According to GW (G0W0@r²SCAN), Sr2SnO4 (space group Cmce, No. 64) has a calculated energy band gap of 5.24 eV. As measured, Sr2SnO4 (Cmce) has an optical gap of 4.6 eV (roughly, at an unstated temperature, by optical absorption).